monoclinic PbGe in C2/m, pressure: 2 GPa | HSE12 | cell volume per atom 30.0 A^3/atom
tetragonal Fr2NaGaCl5F in I4mm | PBEsol (remark: without LO-TO splitting) | maximum zone-center phonon frequency (no LO-TO splitting) 440 1/cm
tetragonal BaCa3Te4 in P4/mmm | PBE0+SOC | calculated electronic band gap 2.56 eV
orthorhombic MgHgTe2 in Pmn21 | HISS | calculated electronic band gap 1.58 eV
tetragonal LaSnN in P4/nmm | HSE06 | cell volume per atom 25.9 A^3/atom
hexagonal Ta2Al in P-62m | HSE06 (remark: without LO-TO splitting) | maximum zone-center phonon frequency (no LO-TO splitting) 334 1/cm
trigonal Pb2ZnI6 in P-31m | PET-OMAD-S+D3(BJ) (machine-learned potential) | elastic constant C44 6.22 GPa | Poisson's ratio ν_H in the Hill approximation 0.329
Hf3Zn in P4/mmm | LDA | enthalpy of formation -0.11 eV atom⁻¹
triclinic SnPbGeCSi8 in P1 | AM05 (remark: doubtful: it includes the strain energy of another functional's geometry) | enthalpy of formation 0.24 eV atom⁻¹
MgCdSc8Zr2 in I4/mmm, -0.8% biaxial strain in the (110) plane | PET-OMat-S (machine-learned potential) | cell volume per atom 23.5 A^3/atom
orthorhombic Ti4Mo3Ir in Pmmm | r2SCAN | cell volume per atom 15.4 A^3/atom
trigonal Cs3LiMoWO8 in P3m1 | PBEsol (remark: doubtful) | hole conductivity effective mass (directional harmonic mean) 6.457 mₑ
monoclinic NbRu2Pt in C2/m | HSE03 | average DOS within approximately ±0.4 eV of the Fermi level 0.517 states/eV per atom
rhombohedral CaTlSeCl in R3m | DSH | calculated electronic band gap 3.79 eV
tetragonal CsAlTe2 in I4/mcm | LDA (remark: doubtful) | average electron effective mass 0.35 mₑ
FeSi2 in P4/mmm, -1% uniaxial strain along [001] | vdW-DF3-opt1 | cell volume per atom 12.2 A^3/atom; vs observed: unstrained FeSi2 (P4/mmm): volume = 12.88 Å³/atom (diffraction)